DFT results

## orthorhombic MnSnO4 (space group #65)
DFT (PBE) results
lattice constant a: 6.509 Å
lattice constant b: 6.614 Å
lattice constant c: 3.085 Å
density: 5.944 g/cm³
mean distance to the nearest neighbour: 1.944 Å

## cubic CuIn5O8 (space group #216)
r2SCAN meta-GGA results
lattice constant a: 9.087 Å
density: 6.778 g/cm³
mean distance to the nearest neighbour: 2.126 Å
shortest distance from Cu to its first shell of neighbours: 2.101 Å
longest distance from Cu to its first shell of neighbours: 2.101 Å

## orthorhombic Cs2PbO3 (space group #63), under biaxial strain of +2% in the (001) plane
DFT (PBEsol) results
lattice constant a: 11.50 Å
lattice constant b: 7.913 Å
lattice constant c: 6.021 Å
density: 6.318 g/cm³
mean distance to the nearest neighbour: 2.413 Å
shortest distance from Pb to its first shell of neighbours: 2.054 Å

## trigonal TiTaAl2 (space group #156)
DFT (PBE) results
lattice constant a: 2.940 Å
lattice constant c: 27.50 Å
density: 6.842 g/cm³
mean distance to the nearest neighbour: 2.834 Å

## monoclinic SnSi5Ge5C (space group #6), +2% axial strain in the [100] direction
DFT (PBEsol) results
lattice constant a: 6.791 Å
lattice constant b: 3.796 Å
lattice constant c: 9.493 Å
density: 4.304 g/cm³
mean distance to the nearest neighbour: 2.264 Å
shortest distance from Sn to its first shell of neighbours: 2.224 Å

## rhombohedral CsSbF6 (caesium hexafluoroantimonate) (space group #148)
DFT (PBE) results
lattice constant a: 8.189 Å
lattice constant c: 8.414 Å
density: 3.759 g/cm³
mean distance to the nearest neighbour: 2.090 Å
observed: a = 7.904, c = 8.261 Å (single crystal, single-crystal X-ray diffraction)

## TbNi4C4 (space group P42/nmc)
DFT (PBE) results
lattice constant a: 4.881 Å
lattice constant c: 7.259 Å

## trigonal TaW3S7Se (space group #156)
PBE+D3(BJ) results
lattice constant a: 3.206 Å
lattice constant c: 24.31 Å
density: 7.950 g/cm³
mean distance to the nearest neighbour: 2.433 Å
shortest distance from W to its first shell of neighbours: 2.409 Å
longest distance from W to its first shell of neighbours: 2.530 Å

## cubic LiCo3C (space group #221), spin polarisation off
DFT (PBE) results
lattice constant a: 3.723 Å
density: 6.298 g/cm³
mean distance to the nearest neighbour: 2.016 Å

## MnCoNi6 (space group P4/mmm), +1.5% uniaxial strain along [001]
DFT (PBE) results
lattice constant a: 3.526 Å
lattice constant c: 7.219 Å
density: 8.621 g/cm³
mean distance to the nearest neighbour: 2.493 Å
shortest distance from Ni to its first shell of neighbours: 2.492 Å
longest distance from Ni to its first shell of neighbours: 2.554 Å

## KLaZrNbO6 (space group F-43m)
DFT (PBEsol) results
lattice constant a: 8.123 Å
density: 5.678 g/cm³
mean distance to the nearest neighbour: 2.176 Å

## trigonal PtAu3Bi2Sn2 (space group #156), pressurized to 0.5 GPa
DFT (PBE) results
lattice constant a: 4.453 Å
lattice constant c: 11.37 Å
density: 12.26 g/cm³
mean distance to the nearest neighbour: 2.838 Å
shortest distance from Bi to its first shell of neighbours: 2.885 Å
longest distance from Bi to its first shell of neighbours: 3.011 Å

## orthorhombic ordered SnZr0.5Ti0.5O3 (space group #25), -1.5% axial strain in the [010] direction
r2SCAN meta-GGA results
lattice constant a: 3.958 Å
lattice constant b: 7.729 Å
lattice constant c: 4.507 Å
density: 5.691 g/cm³
mean distance to the nearest neighbour: 1.993 Å
shortest distance from O to its first shell of neighbours: 1.723 Å

## rhombohedral ordered Na0.5Li0.5NbSe3 (space group #155)
DFT (PBE) results
lattice constant a: 6.929 Å
lattice constant c: 17.06 Å
density: 4.842 g/cm³
mean distance to the nearest neighbour: 2.584 Å
shortest distance from Se to its first shell of neighbours: 2.542 Å
longest distance from Se to its first shell of neighbours: 2.824 Å

## NiAs-type chromium(II) telluride, ferromagnetic configuration
DFT (PBE) results
lattice constant a: 4.128 Å
lattice constant c: 6.293 Å
density: 6.422 g/cm³
mean distance to the nearest neighbour: 2.856 Å
observed: CrTe (NiAs-type hexagonal, P63/mmc): a = 3.997, c = 6.222 Å

## rock-salt EuS (space group Fm-3m), +0.8% uniaxial strain along [111]
DFT (PBE) results
lattice constant a: 5.843 Å
density: 6.127 g/cm³
mean distance to the nearest neighbour: 2.922 Å
shortest distance from Eu to its first shell of neighbours: 2.922 Å
longest distance from Eu to its first shell of neighbours: 2.922 Å
mean transverse strain: -0.192 %
observed: unstrained EuS (Fm-3m): a = 5.97 Å; unstrained EuS (cubic, Fm-3m): density = 5.7 g/cm³